Simulation summary

[LDA] Co3Mo4 (space group P6/mmm): volume = 13 Å^3/atom
[PBEsol] CsRb3RhO4 (space group Cm): volume = 22 Å^3/atom
[PBEsol] Sc4PAsBiSb (space group Imma): volume = 22 Å^3/atom
[PBEsol] monoclinic CoSb2 (space group P21/c): volume = 20 Å^3/atom
[HSE06] ordered Cd0.8Zn0.2S (space group I-4): volume = 24 Å^3/atom
[PET-MAD-S 1.6 (machine-learned potential)] Pt4RhTa5 (space group P4/mmm): volume = 16 Å^3/atom
[PBEsol] Al8Mn4ScHf (space group P4/mmm): volume = 15 Å^3/atom
[r2SCAN] TiMn2Li2Se6 (space group P-31m): volume = 20 Å^3/atom
[r2SCAN] ordered Rb0.5K0.5Cl (space group Fm-3m): volume = 29 Å^3/atom
[PET-OMat-S (machine-learned potential)] Zn3AuCaSr (space group Cm): volume = 23 Å^3/atom
[LDA] NbRbI6 (space group R-3): volume = 36 Å^3/atom
[PET-MAD-S 1.6 (machine-learned potential)] Cu2BeGeS4 (space group C2): volume = 17 Å^3/atom
[MACE-MPA-0 (machine-learned potential)] NiCoZr2Sb2 (space group I-42d): volume = 19 Å^3/atom
[PET-MAD-S 1.6 (machine-learned potential)] IrBa3C3N3 (space group P63/m): volume = 22 Å^3/atom
[r2SCAN] Ti2Ni (space group I4/mcm): volume = 15 Å^3/atom [experiment: Ti2Ni (Fd-3m): volume = 14.94 Å³/atom (diffraction)]
[HSE06] Zn2CaO3 (space group Immm): volume = 12 Å^3/atom